First-principles data

Within PBEsol, TiCoIr2 (P4mm) is found to have a crystallographic density Dx of 15.08 g cm⁻³, a mean NN distance of 2.495 angstrom, a length of lattice vector a of 3.153 angstrom, a lattice parameter c of 5.439 angstrom and a d_avg (Ir site to first-shell neighbours) of 2.746 angstrom.

Within HSE06@PBE, cubic magnesium monoxide (MgO) (Fm-3m, no. 225) (ε_biax = +2.4% in the (001) plane) is found to have a calculated min. direct gap of 6.074 eV. In the lab, unstrained MgO (Fm-3m) shows a band gap of 7.7 eV (direct, optical).

trigonal Al₃PSb₂ (P3m1, no. 156) (constrained to the Al₃PAs₂ lattice) was studied in PBEsol, where its mean NN distance equals 2.389 angstrom and its average Sb-site bond length (4 nearest neighbors) equals 2.493 angstrom.

Within PBEsol, hexagonal AgSb (P-6m2, no. 187) is found to have a volume of 22.1 Å³ per atom.

Within PET-OMat-S (machine-learned potential), AlGa3P4 (I-42m) is found to have a volume of 20.9 Å³ per atom.

Within GFN1-xTB (tight binding), Ga2AlAs3 (I-4m2) (+0.75% uniaxial strain along [100]) is found to have a volume of 23.3 Å³ per atom.

cubic ordered Mo₃Si₀.₅Ge₀.₅ (Pm-3, no. 200) was studied in PET-OMAD-S (machine-learned potential), where its compression modulus equals 241 GPa.

cubic Pb₃SrF₈ (Pm-3m, no. 221) was studied in PBEsol, where its formation energy from the elements equals -2.76 eV atom⁻¹.

Be (P63/mmc) was studied in PBEsol, where its electronic DOS in a window of about ±0.2 eV centered on the Fermi energy equals 0.059 states/eV per atom, its isotropic shear modulus μ (Hill approximation) equals 158.4 GPa, its VRH Young's modulus equals 333.5 GPa, its C11 equals 317.8 GPa, its C12 equals 31.31 GPa and its C13 equals 10.39 GPa. Measurements on it find a shear modulus of 147 GPa, a Young's modulus of 290 GPa (hcp, 298 K), a C11 of 289 GPa, a C12 of 27 GPa (hexagonal, single crystal, 298 K, adiabatic) and a C13 of 14 GPa (hcp, single crystal, 298 K).

L12 PtAu3 (Pm-3m) was studied in PET-OMAD-S (machine-learned potential), where its compression modulus equals 187 GPa.

tetragonal AlBAs₂ (P-4m2, no. 115) was studied in PBE, where its orientationally averaged effective hole mass (harmonic average) equals 0.211 m_e.

cubic elemental lithium (Li) (Im-3m, no. 229) ((001) biaxial strain, ε∥ = -4.5%, ε⊥ = 0) was studied in optB88-vdW, where its electronic DOS in a window of about ±0.2 eV centered on the Fermi energy equals 0.474 states/eV per atom, its average vF equals 8.214 10⁵ m/s, its direction-averaged ωp equals 6.928 eV, its ħω_p,ab equals 6.948 eV, its Drude ħω_p (c-axis component) equals 6.888 eV and its bulk resistivity × MFP, directional mean equals 8.787 10⁻¹⁶ Ω m². Measurements on unstrained Li (Im-3m) find a plasma energy of 6.4 eV (Drude fit to optical data) and a plasma energy of 6.4 eV (by fitting optical data).

L12 AgPt₃ was studied in PBE+SOC, where its average vF equals 3.770 10⁵ m/s.

cubic AlP₃N₄ (P-43m, no. 215) was studied in PET-OMat-S (machine-learned potential), where its lowest Γ-point phonon frequency excluding acoustic modes (imaginary reported as negative) equals -489.1 cm-1.

cubic Ca₃SbCl₃ (Pm-3m, no. 221) was studied in SCAN, where its orientationally averaged effective hole mass (harmonic average) equals 0.394 m_e.

rock-salt lithium chloride (ε_biax = +1.5% in the (110) plane) was studied in LDA, where its strain energy equals 1.899 meV/atom and its mean in-plane stress σ∥ (positive = tensile) equals 1.280 GPa.